We ran GGA-PBEsol on the Pd$_{Ca}$ defect (site 1 of 2) in monoclinic Ca$_{3}$V$_{2}$O$_{8}$ (C2/m) (substituted fraction x = 1/12) (remark: doubtful: the cell's symmetry or starting geometry may have kept it from a lower structure) and found that its calculated maximum gap around the Fermi energy is 0.978 eV and its calculated HOMO-LUMO gap is 0.545 eV. In the lab, undoped Ca3V2O8 (R3c) shows a band gap of 3.55 eV (powder, UV-vis diffuse reflectance).
We ran B1WC on rhombohedral indium gallium aluminum oxide InGaAl2O6 (R-3) and found that its calculated maximum gap around the Fermi energy is 4.735 eV and its calculated HOMO-LUMO gap is 4.735 eV.
When P substituting for Mo in MoO3-II (P21/m) (1 in 8) is calculated with DD-r²SCANH, the calculated maximum gap around the Fermi energy is 3.177 eV, the calculated HOMO-LUMO gap is 3.177 eV, the cell spin magnetic moment is 1 μB and the largest atomic spin magnetic moment is 0.679 μB. As measured, undoped MoO3 (Pnma) has a band gap of 2.9 eV (direct).
We ran HSE06 on the I$_{Te}$ defect (3-fold site) in triclinic BiTeO$_{4}$ (P1) (substituted fraction x = 1/8) and found that its calculated maximum gap around the Fermi energy is 1.896 eV and its calculated HOMO-LUMO gap is 0.000 eV.
When the Mn$_{Ag}$ defect in orthorhombic K$_{2}$AgAs (Cmcm) (with 25% manganese) is calculated with GW (G0W0@r²SCAN), the calculated maximum gap around the Fermi energy is 0.690 eV and the calculated HOMO-LUMO gap is 0.415 eV.
When the neutral Ar$_{i}$ defect in trigonal RbFeO$_{6}$I (P312) (27 atoms per supercell) is calculated with r²SCAN, the calculated maximum gap around the Fermi energy is 0.945 eV and the calculated HOMO-LUMO gap is 0.945 eV.
We ran optPBE-vdW on the neutral Cl$_{Br}$ defect in tetragonal Sr$_{3}$AsClBr$_{2}$ (P4/mmm) (28 atoms per supercell) and found that its calculated maximum gap around the Fermi energy is 1.546 eV and its calculated HOMO-LUMO gap is 1.546 eV.
When the Se$_{Te}$ defect (next to 6 Pb) in trigonal Pb$_{2}$SnSTe$_{2}$ (P3m1) (substituted fraction x = 1/8) is calculated with HSE06 (remark: doubtful: the cells may differ in a second way, such as a distortion that only some of them made, so their differences needn't come from the stated change), the calculated maximum gap around the Fermi energy is 0.518 eV and the calculated HOMO-LUMO gap is 0.518 eV.